First-principles data

zinc blende SiGe [F4̄3m, No. 216], +1% [001] uniaxial strain
functional: DFT-HSE06
calculated band gap E_g: 1.1 eV
lab value: Si0.5Ge0.5 (alloy, amorphous): optical gap = 1.43 eV (film, hydrogenated a-Si,Ge:H, about 50 at.% Ge, magnetron sputtered, Tauc plot)

MgAg₂SnS₄ [I222, No. 23]
functional: DFT (LDA)
calculated band gap E_g: 1.0 eV

Cs2HgSe2 [C2/m], +2.4% biaxial strain in the (001) plane
functional: HSEsol
calculated band gap E_g: 2.4 eV
lab value: Cs2HgSe2 (Pbam): optical gap = 3.0 eV (at an unstated temperature, by diffuse reflectance, on a powder)

InBi₄Se₇ [P3̄m1, No. 164], (0001)-plane biaxial strain: +2%
functional: DFT (LDA)
calculated band gap E_g: 0.0 eV

Ba₇GaBi₂O₂ [I4/mmm, No. 139]
functional: vdW-DF-cx
calculated band gap E_g: 0.0 eV

NbPt₄S₆Se₄ [P3m1, No. 156], +2.4% [112̄0] uniaxial strain
functional: r2SCAN+rVV10
calculated band gap E_g: 0.0 eV

SrRhNiBiSb [P4/nmm, No. 129], [100]–[001] shear strain: +2.25%
functional: PBEsol+DMFT
calculated band gap E_g: 0.0 eV

CsLaCdTe3 [Cmcm], -0.75% uniaxial strain along [100]
functional: DFT-HSE06
calculated band gap E_g: 2.5 eV

Zr₆AuBi₂ [P6̄2m, No. 189]
functional: r2SCAN-L
calculated band gap E_g: 0.0 eV

Zr₆GeBi₂ [P6̄2m, No. 189], ordered P6̄2m structure with 50% unlike-atom pairs
functional: DFT-HSE06
calculated band gap E_g: 0.0 eV

LaCo [P6₃/mmc, No. 194], (0001)-plane biaxial strain: +1%
functional: DFT-PBEsol
calculated band gap E_g: 0.0 eV

GeFBr [C2/m, No. 12]
functional: DD-PBE0
calculated band gap E_g: 4.2 eV

Cd₃HgTe₄ [Amm2, No. 38]
functional: DFT (LDA)
remark: doubtful: the gap is so narrow that the bands may be crossed or inverted
calculated band gap E_g: 0.1 eV
lab value: Cd0.75Hg0.25Te (alloy, F-43m): optical gap = 1.15 eV (film, electrodeposited as x = 0.72, annealed at 300 C with Hg loss, optical absorption)

Cd2HgO3 [C2/m], on the lattice of Mg2HgO3
functional: DFT-HSE06
calculated band gap E_g: 0.0 eV

CuSe2Br6 [P-1], at 1 GPa
functional: rev-vdW-DF2
calculated band gap E_g: 0.0 eV

Mg₃Cd₂BeSe₆ [P3m1, No. 156]
functional: DFT-HSE06
calculated band gap E_g: 2.3 eV

B1 KBr, -3% [111] uniaxial strain
functional: DD-RSH-CAM
calculated band gap E_g: 7.6 eV
lab value: unstrained KBr (Fm-3m): band gap = 7.4 eV

CuCoSnTe₄ [Imma, No. 74]
functional: DFT-r2SCAN
calculated band gap E_g: 0.0 eV

Mg₂AuInS₄ [I4̄2m, No. 121], (001)-plane biaxial strain: +2%
functional: PBE0-1/3
calculated band gap E_g: 3.4 eV

Mg₄PdAg₂ [R3̄m, No. 166]
functional: r2SCAN+SOC
calculated band gap E_g: 0.0 eV

CsMnCl3 [Pm-3m]
functional: DFT-r2SCAN
calculated band gap E_g: 3.8 eV

Cd₂HgS₂Te [Cm, No. 8]
functional: vdW-DF3-opt1
calculated band gap E_g: 0.0 eV

Mn₂Co₂Al₇ [C2/m, No. 12], (001)-plane biaxial strain: -2%
functional: PBEsol+DMFT
calculated band gap E_g: 0.0 eV

FeCoSe₃ [Cmc2₁, No. 36]
functional: DFT-r2SCAN
calculated band gap E_g: 0.0 eV